| Crystal | Symmetry | System | Theory | Remark | Result | measured |
|---|---|---|---|---|---|---|
| NiHgF₆ | R3̄, #148 | - | PBEsol | doubtful | ε(0) 9.5 | - |
| AsPO₄ | Cmcm, #63 | - | r2SCAN | - | ΔH_f -1.78 eV per atom | - |
| PtVTe₃S | P3m1, #156 | - | LDA | - | magnetization M 0.25 Bohr magnetons per atom | - |
| GaAu₂Cu₉ | P3̄m1, #164 | - | r2SCAN | - | softest optical mode frequency at q = 0 (negative if unstable) 65.57 1/cm | - |
| Sc3HfGa2C2 | P3m1 | - | r2SCAN | - | density ρ 5.859 g/cm^3; mean nearest-neighbour distance 2.448 angstrom; lattice parameter a 3.300 angstrom; c 14.33 angstrom; average nearest-neighbor distance at the 12-coordinate Ga site 3.157 angstrom | - |
| CsTaOBr₃Cl | P1, #1 | - | r2SCAN | - | volume per atom 29.7 Å3/atom | - |
| GaAl₂N₃ | P6₃mc, #186 | biaxially strained by -1% in the (0001) plane | r2SCAN | - | volume per atom 10.6 Å3/atom | - |
| Ta₃RuN₄ | P6̄m2, #187 | - | PBEsol+DMFT | - | largest long-lived d-shell local moment in the paramagnetic state 0.647 μB; largest instantaneous d-shell magnetic moment 1.837 μB; quasi-particle mass in units of the bare band mass 1.436 | - |
| Mg₂Zn₄SeS₄Te | P3, #143 | - | r2SCAN | - | ε(0) 8.5 | - |
| BaSnF₆ | Fm3̄m, #225 | - | PBEsol | without LO-TO splitting | maximum zone-center phonon frequency (no LO-TO splitting) 582 1/cm | - |
| YRu6P4 | P-6m2 | - | MS-B86bl | - | density of electronic states g(E) within roughly 0.4 eV on either side of the Fermi level 0.436 states/eV per atom | - |
| Zr₄Rh₄Bi₃Sb | P4̄3m, #215 | - | PBEsol | - | n_e − n_o 0.000 | - |
| wurtzite GaAs | - | - | r2SCAN | - | lattice parameter a 3.993 angstrom; c 6.589 angstrom; density ρ 5.279 g/cm^3; mean nearest-neighbour distance 2.451 angstrom; shortest bond length from As to its first coordination sphere 2.451 angstrom; distance from arsenic to the furthest atom in its first coordination sphere 2.463 angstrom | a = 3.989, c = 6.564 Å (powder); GaAs (cubic, F-43m): density = 5307 kg/m³ (single crystal) |
| PtAlSn | F4̄3m, #216 | - | PBEsol | without LO-TO splitting | maximum zone-center phonon frequency (no LO-TO splitting) 223 1/cm | - |
| BeCuP | F4̄3m, #216 | - | PBEsol+D3(BJ) | - | bulk modulus B_0 138 GPa | - |
| CdIn2PbO6 | R3 | - | LDA | doubtful: the gap is so narrow that the bands may be inverted | effective mass of electrons 0.11 m0 | - |
| RuSe₂ | C2/m, #12 | - | PBEsol+DMFT | - | largest long-lived d-shell local moment in the paramagnetic state 0.049 μB; largest instantaneous d-shell magnetic moment 1.495 μB | - |
| LaPtCu4 | F-43m | - | PBEsol | - | volume per atom 14.9 Å3/atom | - |
| Ba2CdF6 | Immm | - | HSE06 | - | calculated electronic band gap 6.83 eV | - |
| ordered Sn₁.₅Ge₁.₅N₄ | R3̄m, #166 | - | HSE06 | - | calculated direct gap E_g,dir 2.197 eV | - |
| PbSi₂Ge₃ | Imm2, #44 | - | PET-OMAD-S (machine-learned potential) | - | softest optical mode frequency at q = 0 (negative if unstable) 47.93 1/cm; average κ_L at 300 K 11.95 W m-1 K-1; direction-averaged lattice contribution to the thermal conductivity at 300 K with every element isotopically pure 12.44 W m-1 K-1 | - |
| Na2MgSnSe4 | I-4 | at 1 GPa | HSE06 | - | calculated direct gap E_g,dir 2.744 eV | - |
| MgBe₅S₂Te₄ | P3m1, #156 | +3% [0001] uniaxial strain, lateral dimensions fixed | r²SCAN+SOC | - | strain energy E_s 8.195 meV per atom; uniaxial tensile stress (negative in compression) 3.981 GPa | - |
| BaScF5 | P4/mmm | - | r2SCAN | - | volume per atom 12.9 Å3/atom | - |
| Sc₄In₃N₇ | R3m, #160 | - | r²SCAN+SOC | doubtful: it includes the strain energy of another functional's geometry | ΔH_f -1.20 eV per atom | - |
| Pd₃CuSn₂ | P4/mmm, #123 | - | r²SCAN-L | - | volume per atom 16.9 Å3/atom | - |
| B1 InN | - | +3% uniaxial deformation along [110] | GFN1-xTB (tight binding) | - | volume per atom 14.5 Å3/atom | unstrained InN (P63mc): volume = 15.39 Å³/atom (diffraction) |
| TaS | P6₃/mmc, #194 | - | SevenNet-0 (machine-learned potential) | - | ΔH_f -0.73 eV per atom | - |
| Cd₅S₂SeTe₂ | R3m, #160 | - | PBEsol | - | softest optical mode frequency at q = 0 (negative if unstable) 21.95 1/cm | - |
| MgAgCl₃ | R3̄, #148 | biaxially strained by +1.5% in the (0001) plane | PBEsol+D3(BJ) | doubtful: it relaxed to a cell whose proportions differ from the given one's by over 8% | volume per atom 20.5 Å3/atom | - |
| NaGaGe | P6₃/mmc, #194 | - | HSE06 | - | calculated direct gap E_g,dir 0.977 eV | - |
| Ta3W2Co | P4/mmm | - | r2SCAN | without LO-TO splitting | maximum zone-center phonon frequency (no LO-TO splitting) 222 1/cm | - |